Benchmark for Bi2SnTe4 (R-3m)

Highest zone-center phonon (calculated without LO-TO splitting). Calculations give 131.4 cm⁻¹ with rVV10, 201 cm⁻¹ with GFN1-xTB (tight binding), 141.3 cm⁻¹ with DFT-LDA and 143 cm⁻¹ with r²SCAN+rVV10. Measurements give 131 cm⁻¹ (single crystal, Raman at 514 nm).

Debye temperature. Calculations give 172 K with r²SCAN+rVV10. Measurements give 184 K (single crystal, calorimetric, T^3 term of low-temperature heat capacity).

Density. Calculations give 7.29 g/cm³ with r²SCAN+rVV10, 7.48 g/cm³ with vdW-DF-cx, 7.78 g/cm³ with HSE06+D3, 7.09 g/cm³ with r²SCAN, 7.22 g/cm³ with HSE, 7.06 g/cm³ with GGA-PBE, 7.32 g/cm³ with rev-vdW-DF2, 7.36 g/cm³ with vdW-DF3-opt2, 7.59 g/cm³ with HSEsol and 7.35 g/cm³ with optB86b-vdW. Measurements give 7.49 g/cm³ (trigonal, calculated from lattice parameters).